According to DFT-r2SCAN, PtY4Te (Pnma, no. 62) has a computed band gap of 0.00 eV.
At the DFT-r2SCAN level, SnMnZnO4 (P4122, no. 91) shows a ρ_calc of 5.99 g/cm^3, an energy above the convex hull of competing phases of 27 meV atom⁻¹ and a cohesion energy of 4.54 eV atom⁻¹.
At the r2SCAN+U level, MoTaCa2O6 (P21/c, no. 14) shows a minimum optical vibrational frequency of 93 cm-1.
According to DFT-r2SCAN, PbZr3O (Cmcm, no. 63) has a r2SCAN square-wire resistivity ρ (w = 8 nm, T = 300 K) of 121.1 micro-ohm cm.
At the DFT-r2SCAN level, Y4GaN3 (P63/mmc) shows a compression modulus of 123 GPa.
According to r2SCAN+rVV10, AlRb2F5 (100) (P4/mmm, no. 123) has an ionization potential (IP) of 5.93 eV.
At the DFT-HSE06 level, BeGeAs2 (I-42d) shows a hole Fermi surface complexity factor (HSE06) of 1.3, a hole mass mh along the lowest-mass direction with the HSE06 hybrid functional of 0.34 m_0, a largest eigenvalue of the HSE06 hole effective mass tensor of 0.37 m_0, a smallest HSE06 direct gap between the top two valence bands near the band edge of 0.03 eV, an assured hole Fermi surface complexity factor (HSE06) of 1.3 and an assured HSE06 hole DOS effective mass of 0.41 m_0.
At the r2SCAN+rVV10 level, beta-Ga2O3 shows a mean atomic volume of 10.4 Å³ per atom. As measured, it has a volume of 10.44 Å³/atom (273 K, diffraction).